DFT results

ferroelectric NNaO2; PBE+D4; volume: 13.6 Å³/atom; vs experimental value: volume 13.92 Å³/atom (diffraction)
AlGaInP3 (P3m1, trigonal); PBEsol; volume: 21.9 Å³/atom
ordered LiTa0.5Nb0.5O3 (R-3, rhombohedral), +4.5% equibiaxial strain in (0001); PBEsol; volume: 11.2 Å³/atom
CGe2Se6 (C222, orthorhombic), under 3 GPa; SevenNet-0 (machine-learned potential); volume: 29.3 Å³/atom
B2 AlNi; PET-MAD-S 1.6 (machine-learned potential); volume: 11.7 Å³/atom; vs experimental value: volume 11.96 Å³/atom (diffraction)
ordered Hf0.5Zr0.5O2 (P21/c, monoclinic); rev-vdW-DF2; volume: 12.6 Å³/atom
La2OSe2 (P21/c, monoclinic); PBEsol; volume: 23.8 Å³/atom
BaCaO4Ti (I4mm, tetragonal); PBEsol; volume: 13.8 Å³/atom
ordered In0.25Ga0.75Se (Cm, monoclinic), uniaxial [100] strain of +0.75%; PBE+D3(BJ); volume: 25.9 Å³/atom
L11 CoPt (R-3m, rhombohedral); MEAM (force field); volume: 13.6 Å³/atom; vs experimental value: CoPt (P4/mmm): volume 13.34 Å³/atom (diffraction)
ordered WS0.5Se1.5 (C2/m, monoclinic); GFN1-xTB (tight binding); volume: 18.4 Å³/atom
BaHfO6PbSr (P42/mmc, tetragonal); PBEsol; volume: 14.7 Å³/atom
wurtzite AlSb; MS2; volume: 29.4 Å³/atom; vs experimental value: AlSb (F-43m): volume 28.86 Å³/atom (diffraction)
ordered Sn0.25Ge0.75 (P-3m1, trigonal), -1.6% equibiaxial strain in (0001); GFN1-xTB (tight binding); volume: 25.8 Å³/atom
Cd2SSe (Pmn21); Stillinger-Weber (force field); volume: 26.2 Å³/atom
B2NP (P-4m2, tetragonal); r²SCAN; volume: 8.7 Å³/atom
Hf8CN3 (C222), at 4 GPa; PBEsol; volume: 15.1 Å³/atom
ordered Ge0.5Si0.5O2 (Cmmm, orthorhombic), uniaxial [100] strain of -2.4%; PBE; volume: 8.7 Å³/atom
CoPtRuSi6 (Imm2, orthorhombic), +1.5% equibiaxial strain in (100); PBEsol; volume: 14.5 Å³/atom
C3Ge2Si5 (R3m, rhombohedral), +0.5% equibiaxial strain in (0001); PET-MAD-S 1.6 (machine-learned potential); volume: 14.0 Å³/atom
YLuO3 (R-3c); MACE-MPA-0 (machine-learned potential); volume: 14.1 Å³/atom
NbO8Ta2Ti (C2/m, monoclinic); PET-OMat-S (machine-learned potential); volume: 11.9 Å³/atom
AlCuPt2 (P4/mmm, tetragonal), uniaxial [001] strain of +3.6%; PBEsol; volume: 13.7 Å³/atom
Sr2MgWO6 (I4/m), +0.5% uniaxial strain along [001]; SevenNet-l3i5 (machine-learned potential); volume: 12.9 Å³/atom
In4BP3Sb2 (Cm); PBEsol; volume: 25.0 Å³/atom
Ge2Sb2SeTe4 (Cm); LDA; volume: 28.9 Å³/atom
AsIn (P63/mmc, hexagonal); optB88-vdW; volume: 24.3 Å³/atom; vs experimental value: AsIn (F-43m): volume 27.79 Å³/atom (diffraction)
BaH2Te2Ti (Pmm2, orthorhombic), +0.75% equibiaxial strain in (100); PBE; volume: 20.6 Å³/atom
ordered Ga0.5Al0.5N (R-3m, rhombohedral), +1% equibiaxial strain in (0001); LDA; volume: 8.9 Å³/atom
GeHfMo (I4mm, tetragonal); MACE-MPA-0 (machine-learned potential); volume: 17.5 Å³/atom
AlTi3 (P63/mmc, hexagonal); LDA; volume: 15.6 Å³/atom; vs experimental value: volume 16.72 Å³/atom (300 K, diffraction)
Ba3O9SnTi2 (Pmm2, orthorhombic); MACE-MPA-0+D3(BJ) (machine-learned potential); volume: 13.5 Å³/atom